[r2SCAN meta-GGA] Hg2GeSiP4 (I-4): formation energy = -0.06 eV per atom
[r2SCAN meta-GGA] Li3YAs2 (C2/m, monoclinic), arsenic-site germanium (GeAs), 1 out of 8: computed widest gap near the Fermi level = 0.249 eV, computed gap between filled and empty levels = 0.000 eV
[MS0] Ta5Al3 (Fmmm, orthorhombic), tantalum-site tin (SnTa) (14-fold site), 1 out of 20: density of states within about 0.4 eV of the Fermi level = 0.463 states/eV per atom
[PET-OMat-S (machine-learned potential)] CoPt (P4/nmm, tetragonal): formation energy = -0.06 eV per atom; vs observed: CoPt (P4/mmm): formation enthalpy = -25 kJ/mol, or -0.13 eV/atom (thermochemical compilation)
[DFT (PBEsol)] Ba3CaAg4Se2Te2F4 (I4mm, tetragonal): energy of mixing from Ba2Ag2SeTeF2 and Ca2Ag2SeTeF2 in the P4mm structure = 14.08 meV/atom
[r²SCAN+rVV10] Zr6FeAs2 (P31m, trigonal), arsenic-site silicon (SiAs), 1 out of 6: density of states within about 0.4 eV of the Fermi level = 0.884 states/eV per atom
[optPBE-vdW] PbCuF4 (C2/m), (010) surface, 11.5 Å film: largest spin moment on one atom = 0.680 μB
[HSE06 hybrid DFT] Hf2ZnC (P21/m, monoclinic), neutral interstitial hafnium (Hf_i), 32-atom cell, μi = μi(pure element) (remark: doubtful: it includes the strain energy of another functional's geometry): formation energy = 2.91 eV